{"compound": "cubic Ga₄As₃P", "space_group": "P4̄3m", "system": "at the lattice parameters of In₄As₃P", "method": "DFT-PBE", "remark": "doubtful", "lowest q = 0 optical phonon frequency ν_opt (minus sign if imaginary) [cm-1]": 82.62}
{"compound": "cubic beryllium oxide (BeO)", "space_group": "Fm3̄m", "method": "PET-OMAD-S (machine-learned potential)", "cell volume per atom [Å3/atom]": 5.9, "measured": "BeO (P63mc): volume 6.90 Å³/atom (diffraction)"}
{"compound": "hexagonal SiSn", "space_group": "P6₃mc", "system": "starting from P63mc structure 2", "method": "DFT (LDA)", "calculated direct gap E_g,dir [eV]": 0.233}
{"compound": "rhombohedral lithium scandium fluoride (LiScF₄)", "space_group": "R3̄m", "system": "at the lattice parameters of LiGaF₄", "method": "DFT-PBE", "remark": "doubtful", "conduction-band effective mass [mₑ]": 7.09}
{"compound": "rhombohedral zirconium niobium nitride (Zr₃Nb₂N₅)", "space_group": "R3̄m", "method": "DFT-PBEsol", "ΔH_f [eV per atom]": -1.66}
{"compound": "monoclinic AuTeI", "space_group": "P2₁/c", "system": "ε_biax = -1.5% in the (010) plane", "method": "SevenNet-l3i5+D3(BJ) (machine-learned potential)", "remark": "doubtful: it relaxed to a cell whose proportions differ from the given one's by over 8%", "cell volume per atom [Å3/atom]": 30.0, "measured": "unstrained AuTeI (P21/c): volume 32.36 Å³/atom (diffraction)"}
{"compound": "GeSiO4", "space_group": "Cmmm", "system": "-1.6% uniaxial strain along [100]", "method": "PBE+D3", "conduction-band effective mass [mₑ]": 0.32}
{"compound": "MoNb2N3", "space_group": "C2/m", "method": "SCAN", "DOS within ~0.4 eV of E_F [states/eV per atom]": 0.371}